Task: estimate the PBEsol result for Ti₂NbCN₂ [#107] (using the Zr₂NbCN₂ cell parameters).
Answer: electronic DOS in a window of about ±0.2 eV centered on the Fermi energy 0.398 states/eV per atom, directionally averaged bare plasma frequency 5.905 eV, intraband plasma energy for polarisation parallel to the basal plane 6.931 eV, bare c-axis plasma frequency ωp,c 2.916 eV, direction-averaged resistivity scaling figure of merit (ρ0λ) 9.098 10⁻¹⁶ Ω m² and ρ0λ within the basal plane 6.815 10⁻¹⁶ Ω m²

Q: What does PBEsol give for NiAs-type scandium monotelluride?
A: The electronic DOS in a window of about ±0.2 eV centered on the Fermi energy is 0.791 states/eV per atom, the average Fermi velocity is 3.118 10⁵ m/s, the modulus of rigidity (Hill average) is 35.98 GPa, the E_VRH is 92.23 GPa, the elastic constant C11 is 97.97 GPa and the elastic constant C12 is 39.08 GPa.

Task: estimate the PBEsol result for AlB2-type ScB2 [P6/mmm] (+1.6% biaxial strain in the (10-10) plane).
Answer: electronic DOS in a window of about ±0.2 eV centered on the Fermi energy 0.316 states/eV per atom, average Fermi velocity 5.983 10⁵ m/s, directionally averaged bare plasma frequency 5.595 eV, direction-averaged resistivity scaling figure of merit (ρ0λ) 9.771 10⁻¹⁶ Ω m², strain energy Es 7.734 meV per atom and mean in-plane stress σ∥ (positive = tensile) 7.625 GPa

Q: What does WC give for fcc titanium?
A: The electronic DOS in a window of about ±0.2 eV centered on the Fermi energy is 1.643 states/eV per atom, the average Fermi velocity is 3.603 10⁵ m/s, the directionally averaged bare plasma frequency is 6.025 eV and the direction-averaged resistivity scaling figure of merit (ρ0λ) is 5.253 10⁻¹⁶ Ω m².
Experiment gives Ti (P63/mmc) a plasma energy of 2.52 eV (Drude fit by eye to infrared optical constants).

Q: What does LDA give for HfWCN [#156] (using the NbWCN cell parameters)?
A: The electronic DOS in a window of about ±0.2 eV centered on the Fermi energy is 0.332 states/eV per atom and the average Fermi velocity is 3.852 10⁵ m/s.

Q: What does r2SCAN give for gamma-molybdenum monocarbide (5 GPa)?
A: The electronic DOS in a window of about ±0.2 eV centered on the Fermi energy is 0.192 states/eV per atom, the average Fermi velocity is 5.919 10⁵ m/s, the directionally averaged bare plasma frequency is 4.224 eV, the intraband plasma energy for polarisation parallel to the basal plane is 4.400 eV, the bare c-axis plasma frequency ωp,c is 3.847 eV and the direction-averaged resistivity scaling figure of merit (ρ0λ) is 17.06 10⁻¹⁶ Ω m².

Q: What does PBE give for rock-salt scandium monosulfide [#225]?
A: The electronic DOS in a window of about ±0.2 eV centered on the Fermi energy is 0.540 states/eV per atom, the average Fermi velocity is 7.163 10⁵ m/s, the modulus of rigidity (Hill average) is 55.04 GPa, the E_VRH is 139.7 GPa, the elastic constant C11 is 242.2 GPa and the elastic constant C12 is 30.45 GPa.

Task: estimate the LDA result for NiAg₂Al [#216] (using the NiCu₂Al cell parameters).
Answer: electronic DOS in a window of about ±0.2 eV centered on the Fermi energy 0.316 states/eV per atom, average Fermi velocity 10.29 10⁵ m/s and largest local spin magnetic moment μ_spin 0.000 μB

Q: What does r2SCAN give for Hf2CO [P-3m1]?
A: The electronic DOS in a window of about ±0.2 eV centered on the Fermi energy is 0.229 states/eV per atom, the average Fermi velocity is 3.694 10⁵ m/s, the modulus of rigidity (Hill average) is 127.3 GPa, the E_VRH is 320.1 GPa, the elastic constant C11 is 454.2 GPa and the elastic constant C12 is 114.2 GPa.

Q: What does r2SCAN give for B2 ZnAu [#221]?
A: The electronic DOS in a window of about ±0.2 eV centered on the Fermi energy is 0.222 states/eV per atom and the average Fermi velocity is 15.90 10⁵ m/s.

Task: estimate the PBEsol result for fluorite-type platinum dialuminide [#225].
Answer: electronic DOS in a window of about ±0.2 eV centered on the Fermi energy 0.391 states/eV per atom, average Fermi velocity 10.03 10⁵ m/s, modulus of rigidity (Hill average) 41.50 GPa, E_VRH 113.3 GPa, elastic constant C11 187.1 GPa and elastic constant C12 116.6 GPa

Task: estimate the r2SCAN result for hexagonal tantalum diboride (-2.4% uniaxial deformation along [11-20]).
Answer: electronic DOS in a window of about ±0.2 eV centered on the Fermi energy 0.324 states/eV per atom, average Fermi velocity 8.999 10⁵ m/s, directionally averaged bare plasma frequency 9.420 eV, direction-averaged resistivity scaling figure of merit (ρ0λ) 5.714 10⁻¹⁶ Ω m², strain energy Es 8.978 meV per atom and uniaxial stress (+ tensile, − compressive) -13.40 GPa

Task: estimate the LDA result for TiNbCN [#160].
Answer: electronic DOS in a window of about ±0.2 eV centered on the Fermi energy 0.334 states/eV per atom and average Fermi velocity 6.509 10⁵ m/s

Task: estimate the PBEsol result for scandium phosphide [#225] (using the ScAs cell parameters).
Answer: electronic DOS in a window of about ±0.2 eV centered on the Fermi energy 0.131 states/eV per atom, modulus of rigidity (Hill average) 54.86 GPa, E_VRH 131.4 GPa, elastic constant C11 160.2 GPa, elastic constant C12 28.58 GPa and elastic constant C44 48.58 GPa

Task: estimate the PBE result for B2 RuAl [Pm-3m] (at 3 GPa).
Answer: electronic DOS in a window of about ±0.2 eV centered on the Fermi energy 0.801 states/eV per atom and average Fermi velocity 5.497 10⁵ m/s

Q: What does r2SCAN give for WGe [#187]?
A: The electronic DOS in a window of about ±0.2 eV centered on the Fermi energy is 0.279 states/eV per atom, the average Fermi velocity is 5.118 10⁵ m/s, the directionally averaged bare plasma frequency is 3.586 eV, the intraband plasma energy for polarisation parallel to the basal plane is 2.900 eV, the bare c-axis plasma frequency ωp,c is 4.666 eV and the direction-averaged resistivity scaling figure of merit (ρ0λ) is 22.32 10⁻¹⁶ Ω m².

Q: What does r2SCAN give for B2 titanium aluminide?
A: The electronic DOS in a window of about ±0.2 eV centered on the Fermi energy is 0.935 states/eV per atom, the average Fermi velocity is 3.192 10⁵ m/s, the directionally averaged bare plasma frequency is 4.473 eV and the direction-averaged resistivity scaling figure of merit (ρ0λ) is 8.993 10⁻¹⁶ Ω m².

Task: estimate the AM05 result for B1 titanium carbide.
Answer: electronic DOS in a window of about ±0.2 eV centered on the Fermi energy 0.152 states/eV per atom, average Fermi velocity 5.569 10⁵ m/s, directionally averaged bare plasma frequency 3.551 eV and direction-averaged resistivity scaling figure of merit (ρ0λ) 24.04 10⁻¹⁶ Ω m²

Q: What does r2SCAN give for NiAgIn2 [Fm-3m]?
A: The electronic DOS in a window of about ±0.2 eV centered on the Fermi energy is 0.254 states/eV per atom, the average Fermi velocity is 10.96 10⁵ m/s, the directionally averaged bare plasma frequency is 7.031 eV and the direction-averaged resistivity scaling figure of merit (ρ0λ) is 11.39 10⁻¹⁶ Ω m².

Q: What does PBE give for WC-type niobium nitride (3 GPa)?
A: The electronic DOS in a window of about ±0.2 eV centered on the Fermi energy is 0.115 states/eV per atom.

Task: estimate the PBEsol result for AuGaO₂ [#166].
Answer: electronic DOS in a window of about ±0.2 eV centered on the Fermi energy 0.086 states/eV per atom

Q: What does WC give for fluorite-type AuGa₂?
A: The electronic DOS in a window of about ±0.2 eV centered on the Fermi energy is 0.308 states/eV per atom and the average Fermi velocity is 11.35 10⁵ m/s.

Task: estimate the WC result for half-Heusler magnesium silver antimonide (1.5 GPa).
Answer: electronic DOS in a window of about ±0.2 eV centered on the Fermi energy 0.154 states/eV per atom and average Fermi velocity 7.146 10⁵ m/s

Q: What does PBEsol give for tungsten (ε_biax = -1% in the (001) plane)?
A: The electronic DOS in a window of about ±0.2 eV centered on the Fermi energy is 0.454 states/eV per atom, the average Fermi velocity is 8.372 10⁵ m/s, the directionally averaged bare plasma frequency is 7.932 eV, the intraband plasma energy for polarisation parallel to the basal plane is 7.973 eV, the bare c-axis plasma frequency ωp,c is 7.848 eV and the direction-averaged resistivity scaling figure of merit (ρ0λ) is 7.713 10⁻¹⁶ Ω m².
In the lab, W (Im-3m) shows a product of resistivity and mean free path of 10.1 10⁻¹⁶ Ω m² (film, by Fuchs' model, Fuchs-Sondheimer fit of resistivity against thickness). In the lab, unstrained W (Im-3m) shows a plasma energy of 7 eV (infrared surface-wave interferometry), a plasma energy of 6.4 eV and a plasma energy of 6.2 eV (295 K, Drude fit).

Task: estimate the PBEsol result for bct tin [#139].
Answer: electronic DOS in a window of about ±0.2 eV centered on the Fermi energy 0.518 states/eV per atom, average Fermi velocity 15.53 10⁵ m/s, elastic constant C11 66.39 GPa, elastic constant C12 50.04 GPa, elastic constant C13 53.89 GPa and elastic constant C33 49.52 GPa

Q: What does r2SCAN give for alpha-zirconium (ε_biax = +2% in the (0001) plane, all other strains zero)?
A: The electronic DOS in a window of about ±0.2 eV centered on the Fermi energy is 0.847 states/eV per atom, the average Fermi velocity is 3.478 10⁵ m/s, the directionally averaged bare plasma frequency is 3.973 eV, the intraband plasma energy for polarisation parallel to the basal plane is 3.891 eV, the bare c-axis plasma frequency ωp,c is 4.133 eV and the direction-averaged resistivity scaling figure of merit (ρ0λ) is 14.87 10⁻¹⁶ Ω m².

Q: What does PBEsol give for Ru₂GeHf [#123] (remark: doubtful)?
A: The electronic DOS in a window of about ±0.2 eV centered on the Fermi energy is 0.308 states/eV per atom.

Q: What does PBE give for AlCu [#123]?
A: The electronic DOS in a window of about ±0.2 eV centered on the Fermi energy is 0.317 states/eV per atom.

Q: What does LDA give for Heusler YCu2In [Fm-3m]?
A: The electronic DOS in a window of about ±0.2 eV centered on the Fermi energy is 0.328 states/eV per atom and the average Fermi velocity is 6.888 10⁵ m/s.

Q: What does PBEsol give for SrPd₂Ge₂ [#139]?
A: The electronic DOS in a window of about ±0.2 eV centered on the Fermi energy is 0.557 states/eV per atom, the modulus of rigidity (Hill average) is 33.99 GPa, the E_VRH is 90.11 GPa, the elastic constant C11 is 143.9 GPa, the elastic constant C12 is 40.33 GPa and the elastic constant C13 is 71.32 GPa.

Q: What does WC give for HfZrTiN3 [I4mm]?
A: The electronic DOS in a window of about ±0.2 eV centered on the Fermi energy is 0.343 states/eV per atom.

Task: estimate the PBEsol result for Rb [Im-3m].
Answer: electronic DOS in a window of about ±0.2 eV centered on the Fermi energy 0.892 states/eV per atom, average Fermi velocity 7.307 10⁵ m/s, directionally averaged bare plasma frequency 3.796 eV and direction-averaged resistivity scaling figure of merit (ρ0λ) 24.94 10⁻¹⁶ Ω m²
When it is measured, the plasma energy is 3.65 eV (from optical plasma edge, core polarisation neglected).